Crystal	Space group	System	Method	Magnetic moment per atom [Bohr magnetons per atom]	measured
GaCoMn₂	F4̄3m	+2.4% biaxial strain in the (111) plane	hybrid DFT (HSE06)	2.60	unstrained GaCoMn2 (F-43m): saturation moment per atom = 0.525 μB (5 K, magnetometry)
MnFeB2	Amm2	+1.5% biaxial strain in the (001) plane	DFT (r2SCAN)	1.13	unstrained MnFeB2 (alloy, Pnma): saturation moment per atom = 0.6816 μB (magnetometry)
In₂AlCo₄Ge	Pmmm	+1.5% biaxial strain in the (001) plane	DFT-LDA	0.25	-
AlMn₂Mo	Fm3̄m	-1.5% biaxial strain in the (001) plane	PBEsol+SOC	0.26	-
InVSbF₆	P3	+2% biaxial strain in the (0001) plane	SCAN+rVV10	0.33	-
TiN (titanium mononitride)	P6̄m2	-	r2SCAN+SOC	0.36	-
TiO₃	R3̄c	on the lattice of IrO3	DFT (PBEsol)	0.50	-
SnCo	P2₁/m	on the lattice of AuSn	AM05	0.74	-
In₃Ti₂La	P4/mmm	-	rMS-RPBEl	0.30	-
Sn₂TiMg₅	C222	-	DFT-LDA	0.07	-
NiPt₄Co	P4/mmm	+2.25% uniaxial strain along [100]	HISS	0.77	-
MnPdLaGe₂	I4̄m2	+2% biaxial strain in the (110) plane	DFT (r2SCAN)	0.84	-
Al₂Co₂LaB	P4/mmm	-	optB88-vdW	0.17	-
Mn₂La₂O₃Te₂	I4/mmm	-2.4% biaxial strain in the (100) plane, other dimensions held	TPSS	0.00	-
Mn₂CaP₂	P3̄m1	-0.75% uniaxial strain along [0001]	HISS	2.00	-
AuNiPt₄	P4/mmm	-	DFT (PBEsol)	0.22	-